Experimentally, CdTe (F-43m) has a linear thermal expansion coefficient of 4.9 10⁻⁶/K (zincblende, average). cubic CdTe was studied in DFT-PBEsol (remark: doubtful), where its linear CTE α_avg (300 K) equals 5.016 ppm/K. In the lab, Pd2In3 (P-3m1) shows a formation enthalpy of -285 kJ/mol (300 K, high-temperature direct drop calorimetry). Within DFT-PBEsol, trigonal Pd2In3 (space group P-3m1, no. 164) is found to have an E_form of -0.50 eV per atom.